| crystal | space group | system | theory | computed band gap [eV] | lab value |
|---|---|---|---|---|---|
| HfAgF6 | P4/mmm, No. 123 | P4/mmm-ordered, unlike-pair fraction 33% | r2SCAN | 0.00 | - |
| CuAu-type NbIr | - | - | vdW-DF3-opt2 | 0.00 | NbIr (phase not stated): band gap 0 eV (a metal, no gap) |
| ScGa3N4 | P-43m | - | r²SCAN0 | 4.65 | - |
| In2Al6As7Bi | P3m1, No. 156 | - | PBEsol | 0.00 | - |
| W4AlGeC2 | P-6m2, No. 187 | - | HSEsol | 0.00 | - |
| wurtzite-derived Mg2PN3 | - | under uniaxial strain of -2.4% in the [010] direction | RS-DDH | 5.89 | unstrained Mg2PN3 (Cmc21): band gap 5.0 eV (powder, diffuse reflectance) |
| Hf3NbCN3 | Amm2, No. 38 | - | LDA | 0.00 | - |
| ScGeBiTe4 | - | freestanding sheet, under an in-plane biaxial strain of +0.5% | HSE06 | 1.24 | - |